Simulation summary

formula	symmetry	system	theory	remark	result	measured
GaAlIn₂O₆	R3	-	PBE+D3(BJ)	-	hole mass (harmonic mean over directions) 1.700 m_e	-
GaInAsSb	R3m	(10-10)-plane biaxial strain: +3%	DFT-PBEsol	-	lattice constant c 21.98 Å; density 5.357 g/cm³; mean distance to the nearest neighbour 2.626 Å; shortest distance from Ga to its first shell of neighbours 2.564 Å; longest distance from Ga to its first shell of neighbours 2.702 Å; strain normal to the (10-10) plane -2.504 %	-
Mn3PtAu2Sb3	P3m1	-	DFT-PBEsol	-	formation energy -0.04 eV per atom	-
B2 CoFe	-	-	DFT-PBEsol	-	bulk modulus 215 GPa	bulk modulus 188 GPa (300 K)
bcc Fe	Im-3m	+2.4% uniaxial strain along [001], other dimensions held	DFT-PBE	-	net magnetic moment 2.12 μB per atom	unstrained Fe (Im-3m): saturation moment per atom 2.216 μB (extrapolated to 0 K)
Hf2WPtSi4	Pm	on the lattice of Ti2WPtSi4	DFT-PBE	-	density of states within about 0.2 eV of the Fermi level 0.364 states/eV per atom	-
CrN	I4/mmm	-1.6% uniaxial strain along [110]	DFT-PBE	-	volume 8.8 Å³ per atom	unstrained CrN (Fm-3m): volume 8.92 Å³/atom (diffraction)
Ruddlesden–Popper FeSr₂O₃F	-	non-spin-polarized	DFT-r2SCAN	doubtful: it includes the strain energy of another functional's geometry	energy relative to the ferromagnetic start 1487 meV per Fe atom	-
LiAgCl2	R-3m	-3% uniaxial strain along [0001]	DFT-PBE	-	mean electron effective mass 0.39 electron masses	-
chalcopyrite copper indium diselenide	-	under +1.5% shear between [100] and [001]	DFT-r2SCAN	-	mean distance to the nearest neighbour 2.470 Å; shortest distance from Cu to its first shell of neighbours 2.421 Å; longest distance from Cu to its first shell of neighbours 2.425 Å	-
InCd3	Pm-3m	on the lattice of NbCd3	DFT-PBE	-	elastic constant C44 10.20 GPa; Poisson's ratio (Hill average) 0.420; longitudinal speed of sound in a polycrystal 3.627 km/s; transverse speed of sound in a polycrystal 1.347 km/s; elastic Debye temperature 167.6 K	-
rock-salt SnTe	Fm-3m	-	PW91	-	volume 32.7 Å³ per atom	volume 31.45 Å³/atom (diffraction)
Hg₈PdV₃	P4/mmm	using the V₃PdZn₈ cell parameters	DFT-PBE	-	mean distance to the nearest neighbour 2.693 Å; mean distance from the Hg site to its 12 nearest neighbours 2.727 Å	-
magnesium metagermanate (MgGeO₃)	Cm	-	DFT-PBE	-	formation energy -1.94 eV per atom	MgGeO3 (phase not stated): formation enthalpy -1208.3 kJ/mol (298 K)
SnCdO₂	P4mm	-	PBE+D3(BJ)	-	formation energy -1.01 eV per atom	-
MoSSe	P-6m2	-	DFT (LDA)	-	calculated band gap 0.65 eV	MoSSe (P3m1): optical gap 1.68 eV (film, 1 layer, photoluminescence)
GeSnS2Se2	-	sheet, +1.2% biaxial strain in its plane	DFT-HSE06	-	ionization potential 6.43 eV	-
gamma-Nb4N3	I4/mmm	-2.4% biaxial strain in the (001) plane	DFT-PBEsol	-	volume 11.2 Å³ per atom	-
SrInGe	Pnma	+1% uniaxial strain along [100]	DFT-PBE	-	volume 28.5 Å³ per atom	-
Cu₆PtCo	P-6m2	(0001)-plane biaxial strain: -0.75%	DFT-PBE	-	net magnetic moment 0.19 μB per atom	-
MgZnTe2	P3m1	-	MACE-MPA-0 (machine-learned potential)	-	formation energy -0.69 eV per atom	-
HfSSe	P-3m1	-	GW (G0W0 from PBE)	-	calculated smallest direct gap 2.407 eV	-
Cs2RbYF6	Fm-3m	-	DFT (LDA)	doubtful	hole mass (harmonic mean over directions) 1.460 m_e	-
AlInPAs	Pmm2	+1% [001] uniaxial strain	DFT-PBEsol	doubtful	static dielectric constant 13.2	-
C15 V₂Ta	-	(001)-plane biaxial strain: +3.6%	DFT-r2SCAN	-	volume 15.3 Å³ per atom	unstrained V2Ta (Fd-3m): volume 15.29 Å³/atom (diffraction)
Al₃TaHfC₄	P-6m2	-	DFT-PBEsol	-	density 7.973 g/cm³; mean distance to the nearest neighbour 2.068 Å; lattice constant a 3.292 Å; lattice constant c 21.68 Å; mean distance from the Ta site to its 6 nearest neighbours 2.314 Å	-
Al₂GaInP₄	R3m	(0001)-plane biaxial strain: -3%	PET-OMAD-S (machine-learned potential)	-	volume 20.6 Å³ per atom	-
Zn₂Mg₂SeTe₃	Fmm2	-	DFT-r2SCAN	-	calculated band gap 2.04 eV	-
Cs₄H₄Se₃SO₁₆	P1	under +6.75% shear between [100] and [010]	DFT-PBEsol	-	mean electron effective mass 0.75 electron masses	-
Sn₂Si₅	R3m	-	DFT-PBE	-	volume 24.5 Å³ per atom	-
NiPtMo₂	P2/m	-	DFT-PBE	-	volume 14.5 Å³ per atom	-
Ge₅Si₁₁	Pm	(001)-plane biaxial strain: +1%	PBE+rVV10L	-	hole mass (harmonic mean over directions) 0.183 m_e	-